Simulation summary

| Crystal | Space group | Case | observed | Theory | Result |
|---|---|---|---|---|---|
| Tc8NiPd | Amm2 | - | - | r2SCAN | formation energy from the elements 0.0 eV/atom |
| Ca$_{3}$LaAsTe$_{2}$Se | R3m | - | - | r2SCAN+rVV10 | density 4.65 g/cc; ΔE vs. competing phases 43 meV atom⁻¹; cohesive energy per atom 4.67 eV/atom |
| Na$_{8}$GdGa$_{6}$Ge$_{5}$O$_{24}$(CH$_{4}$)(BH$_{4}$) | P2 | - | - | r2SCAN | incompressibility 34 GPa |
| Sb$_{2}$O$_{5}$ | Pccn | - | Sb2O5 (C2/c): volume 11.37 Å³/atom (diffraction) | HSE06 | volume 12 Å^3/atom |
| TlBi$_{4}$In$_{7}$S$_{18}$ | Pm | - | - | HSE06+D3 | calculated band gap E$_{g}$ 2.3 eV |
| NaY$_{2}$Al$_{3}$Hf$_{2}$O$_{12}$ | I4$_{1}$/acd | - | - | PBEsol ΔSCF, scaled to measurement | est. first 4f-to-5d transition energy of Ce(III) in absorption 3.07 eV |
| CuGeO$_{3}$ | P$\bar{1}$ | - | - | r2SCAN+U+rVV10 | magnetic moment 0.0 μB/atom |
| Cu$_{2}$W$_{2}$O$_{7}$ | P$\bar{1}$ | - | - | r2SCAN | incompressibility 55 GPa |
| PbBi$_{2}$Te$_{7}$ | P$\bar{3}$m1 | - | - | r2SCAN+rVV10 | G-modulus 16 GPa; Young's modulus E 41 GPa |
| CsHgCl3 | P32 | S on Cl's site | - | the study of a defect (r2SCAN+rVV10, against HSE06's band edges) | formation energy of the defect with the Fermi level at mid-gap, under growth conditions that favour it 1.29 eV |
| NiRuSi$_{2}$ | P2$_{1}$ | (100)-oriented surface, spin polarization neglected | - | r2SCAN | E$_{surf}$ 1.6 J/m2 |
| YbNiInGa | Pnma | (001)-oriented surface | - | r2SCAN | E$_{ad}$ (intact H$_{2}$, r2SCAN) -0.12 eV |